YZnGaO4 [#160], ε_biax = +1.6% in the (10-10) plane | DFT (r2SCAN) | computed minimum direct energy gap: 2.866 eV
ordered Hf0.25Zr0.75O2 [#25], ε_biax = +1% in the (001) plane | DFT (PBE) | computed minimum direct energy gap: 4.039 eV
BaV4P4 [#64] | DFT (PBE) | V/N: 18 Å^3/atom
SnPt2Se6, sheet, on the lattice of SnPt2S6 | DFT (PBEsol) | computed minimum direct energy gap: 1.191 eV
Cr3GaB4 [Pmmm] | DFT (PBEsol) | length of lattice vector a: 2.914 Å | cell parameter along the b axis: 2.928 Å | c-axis lattice parameter: 8.056 Å | D_calc: 6.496 g/cm³ | mean nearest-neighbour distance: 1.950 Å
NaCuO [#139], ε_biax = -3.6% in the (001) plane | DFT (PBE) | V/N: 15 Å^3/atom [measured: unstrained NaCuO (I4/mmm): volume = 15.27 Å³/atom (diffraction)]
W2Ta [#139] | EAM (force field) | V/N: 16 Å^3/atom
ScGaGeSiO7 [#1], ε_biax = -3% in the (001) plane | DFT (PBEsol) | V/N: 11 Å^3/atom